Task: estimate the vdW-DF-cx result for NiPtCu8 (space group P4/m, no. 83) (+1.6% biaxial strain parallel to (001)) (remark: doubtful).
Answer: density of states within about 0.2 eV of the Fermi level 0.435 states/eV per atom

Task: estimate the r2SCAN result for CaGa2Se4 (space group P-42m) (remark: without LO-TO splitting).
Answer: highest zone-center phonon frequency 279 cm-1

Q: What does PBEsol give for IrPdNi2Ge2 (space group P4mm)?
A: The bulk modulus is 215 GPa.

Q: What does r2SCAN+D3(BJ) give for La2SeF2Cl2 (space group R-3m, no. 166) (uniaxial strain ε = +2.4% along [1-100]) (remark: without LO-TO splitting)?
A: The highest zone-center phonon frequency is 319 cm-1.

Q: What does LDA give for TlYTe2 (space group R3m, no. 160)?
A: The shear modulus (Hill average) is 20.49 GPa, the Young's modulus (Hill average) is 52.43 GPa, the elastic constant C11 is 60.61 GPa, the elastic constant C12 is 24.27 GPa, the elastic constant C13 is 28.87 GPa and the elastic constant C33 is 74.42 GPa.

Task: estimate the WC result for AuCrS2 (space group R-3m, no. 166) (+2% biaxial strain parallel to (10-10)).
Answer: largest spin moment on one atom 2.885 μB

Q: What does PBEsol give for NaAgO2 (space group C2/c, no. 15) (remark: doubtful)?
A: The mean electron effective mass is 1.39 m_e.

Q: What does SevenNet-0 (machine-learned potential) give for HfPt2 (space group Cmcm, no. 63)?
A: The shear modulus (Hill average) is 27.34 GPa, the Young's modulus (Hill average) is 78.19 GPa, the Poisson's ratio (Hill average) is 0.430, the longitudinal speed of sound in a polycrystal is 3.491 km/s, the transverse speed of sound in a polycrystal is 1.223 km/s and the elastic Debye temperature is 160.3 K.

Q: What does PBEsol give for InAlP2 (space group P-4m2)?
A: The lowest optical phonon at the zone centre (negative if imaginary) is 59.71 cm⁻¹, the mean electronic relative permittivity is 9.535 and the long-wavelength refractive index (mean over directions) is 3.088.
As measured, InAlP2 (alloy, F-43m) has a refractive index of 2.9251 (film, at 1735.21 nm, spectroscopic ellipsometry at 1.735 µm).

Task: estimate the rev-vdW-DF2 result for Mo2Ru (space group P-3m1, no. 164) (remark: doubtful: it includes the strain energy of another functional's geometry).
Answer: formation energy 0.18 eV/atom

Q: What does r2SCAN-L give for Sc3AlO (space group Pm-3m, no. 221) (same cell size and shape as Sc3GaO)?
A: The theoretical band gap is 0.00 eV.

Q: What does PBEsol give for Sr2Mg2CdAgSn4 (space group C222, no. 21)?
A: The longitudinal speed of sound in a polycrystal is 3.582 km/s, the transverse speed of sound in a polycrystal is 1.874 km/s and the elastic Debye temperature is 209.2 K.

Task: estimate the r2SCAN result for ordered Mg0.4Cd0.6Se (space group I-4m2, no. 119) (+1% biaxial strain parallel to (001)).
Answer: volume 27.9 Å³/atom

Task: estimate the PBEsol result for TaRh2Al3 (space group P4mm).
Answer: elastic constant C44 127.5 GPa, Drude plasma energy (mean over directions) 2.797 eV, Drude plasma energy (in the basal plane) 2.719 eV, Drude plasma energy (along c) 2.949 eV, resistivity times mean free path, ρλ (mean over directions) 21.89 10⁻¹⁶ Ω m² and resistivity times mean free path, ρλ (in the basal plane) 23.66 10⁻¹⁶ Ω m²

Task: estimate the r2SCAN result for CdHg3Te4 (space group P-43m).
Answer: density 7.168 g/cm³, mean distance to the nearest neighbour 2.843 Å, lattice constant a 6.571 Å, mean distance from Cd to its 4 nearest neighbours 2.840 Å and mean distance from Hg to its 4 nearest neighbours 2.847 Å

Task: estimate the r2SCAN result for Rb2CdF6 (space group Fm-3m, no. 225) (remark: doubtful: a missing or small moment may come from starting with too little spin, or none).
Answer: density of states within about 0.2 eV of the Fermi level 0.980 states/eV per atom

Q: What does SevenNet-0+D3(BJ) (machine-learned potential) give for xenon difluoride (space group I4/mmm, no. 139)?
A: The formation energy is -0.52 eV/atom.
When it is measured, the formation enthalpy is -39.2 kcal/mol, or -0.567 eV/atom (solid, 298 K).

Q: What does HSE06 give for BaZn2Ni (space group R-3m, no. 166)?
A: The theoretical band gap is 0.00 eV.

Q: What does PBEsol+D3(BJ)-ATM give for MgPd2Sn (space group Fm-3m, no. 225)?
A: The volume is 16.0 Å³/atom.

Q: What does HISS give for Pb2ZnSnS4 (space group Pmm2, no. 25) (same cell size and shape as Pb2CdSnS4)?
A: The theoretical band gap is 0.29 eV.

Q: What does PBEsol give for Li5CuO4 (space group C2/m, no. 12) (-1% biaxial strain parallel to (100))?
A: The lowest optical phonon at the zone centre (negative if imaginary) is 244.1 cm⁻¹.

Task: estimate the HSE06 result for wurtzite indium(III) phosphide (space group P63mc, no. 186) (uniaxial [1-100] strain of +1.5%, laterally clamped).
Answer: theoretical band gap 1.33 eV
In experiments on InP (wurtzite, P63mc), the band gap is 1.49 eV (nanostructure, 10 K, transient Rayleigh scattering).

Q: What does HSE06 give for ZrInZn2 (space group I-4m2)?
A: The elastic Debye temperature is 250.1 K.

Q: What does HSE06 give for KLiO (space group I4/mmm, no. 139)?
A: The lowest optical phonon at the zone centre (negative if imaginary) is 64.86 cm⁻¹.

Q: What does PET-OMat-S (machine-learned potential) give for Cd2GeSiN4 (space group I-4, no. 82)?
A: The elastic constant C44 is 111.2 GPa, the Poisson's ratio (Hill average) is 0.286, the longitudinal speed of sound in a polycrystal is 6.444 km/s, the transverse speed of sound in a polycrystal is 3.528 km/s and the elastic Debye temperature is 500.7 K.

Q: What does GFN1-xTB (tight binding) give for rock-salt GaN (space group Fm-3m) (+1.5% biaxial strain in the (110) plane)?
A: The volume is 11.2 Å³/atom.
Experimentally, unstrained GaN (P63mc) has a volume of 11.52 Å³/atom (diffraction).

Task: estimate the PBEsol result for niobium monocarbide (space group Pm-3m, no. 221).
Answer: density of states within about 0.2 eV of the Fermi level 1.036 states/eV per atom

Task: estimate the r2SCAN result for BaZnO2 (space group Cmcm) (-0.5% biaxial strain in the (001) plane).
Answer: volume 15.4 Å³/atom
In the lab, unstrained BaZnO2 (P3121) shows a volume of 16.84 Å³/atom (diffraction).

Task: estimate the MACE-MPA-0 (machine-learned potential) result for Nd3SiN (space group Pm-3m).
Answer: shear modulus (Hill average) 42.36 GPa, Young's modulus (Hill average) 109.5 GPa, elastic constant C11 167.2 GPa, elastic constant C12 48.26 GPa, elastic constant C44 33.67 GPa and Poisson's ratio (Hill average) 0.292

Q: What does HSE12s give for FeNi2HgN (space group P4/mmm, no. 123) (remark: doubtful)?
A: The net magnetic moment is 0.41 μB/atom.

Q: What does PET-OMat-S (machine-learned potential) give for GaBNSb (space group Pmc21)?
A: The volume is 17.0 Å³/atom.

Q: What does PET-MAD-S 1.6 (machine-learned potential) give for TaVSn2 (space group Imm2, no. 44)?
A: The transverse speed of sound in a polycrystal is 2.736 km/s and the elastic Debye temperature is 325.1 K.